Computed values

We ran GGA-PBEsol on tetragonal magnesium cadmium zinc oxide Mg₂CdZnO₄ in P4mm, No. 99 (-1.5% biaxial strain parallel to (001)) and found that its strain energy Es is 2.789 meV per atom and its mean biaxial stress (tension positive) is -2.300 GPa.
We ran r²SCAN on tetragonal Y₂O₂Te (yttrium oxytelluride) in I4/mmm, No. 139 (-1.6% biaxial strain parallel to (110)) (remark: doubtful) and found that its phonon thermal conductivity along the c-axis at 300 K is 2.172 W/mK.
We ran GGA-PBEsol on cubic rubidium sodium zinc fluoride Rb₂NaZnF₆ in Fm3̄m, No. 225 (remark: doubtful: the average over energy may be far from the value at the Fermi level itself, and can even change the other way) and found that its DOS within ~0.2 eV of EF is 0.855 states/eV per atom.
We ran r²SCAN on orthorhombic intermetallic PdAg in Pmmn, No. 59 (with the lattice vectors of AuAg) and found that its average nearest-neighbor distance is 2.853 Å and its ⟨d⟩ from the Pd site to its 12 NNs is 2.908 Å.
When orthorhombic O4 Si1 Sn1 in Cmmm, No. 65 is calculated with PET-OMAD-S (machine-learned potential) (remark: without LO-TO splitting), the maximum zone-center phonon frequency (no LO-TO splitting) is 822 cm-1.
When rhombohedral Se5 Sn3 Te1 in R3, No. 146 (under biaxial strain of +1.5% in the (0001) plane, other dimensions fixed) is calculated with r²SCAN+rVV10, the strain energy Es is 4.973 meV per atom and the mean biaxial stress (tension positive) is 1.864 GPa.
When In6WO12 in R-3 (-3% biaxial strain in the (0001) plane) is calculated with r²SCAN, the strain energy Es is 20.46 meV per atom and the mean biaxial stress (tension positive) is -9.248 GPa.
We ran r²SCAN+SOC on AuSiAs in R3m and found that its hole conductivity effective mass (directional harmonic mean) is 0.259 m_e.
When monoclinic potassium silver bismuth chloride KAgBiCl₆ in C2, No. 5 is calculated with DFT-LDA, the E_form is -1.14 eV per atom.
We ran MACE-MPA-0 (machine-learned potential) on cubic ZnTe (zinc telluride) in F4̄3m, No. 216 and found that its V/N is 29.9 Å³ per atom. In experiments on it, the volume is 28.22 Å³/atom (diffraction).
When rhombohedral Cu4 Mg3 S5 Se2 in R3m, No. 160 is calculated with HSE, the computed band gap is 0.00 eV.
We ran r²SCAN on tetragonal intermetallic RuIn₃ in P4₂/mnm, No. 136 (+1.2% biaxial strain parallel to (110)) and found that its a-axis length is 7.037 Å, its cell length c is 7.386 Å, its crystal density is 8.093 g/cc, its average nearest-neighbor distance is 2.681 Å, its shortest bond length from In to its first coordination sphere is 2.637 Å and its first-shell In bond distance (max.) is 2.803 Å. As measured, unstrained RuIn3 (P42/mnm) has a = 7.003, c = 7.247 Å (diffraction).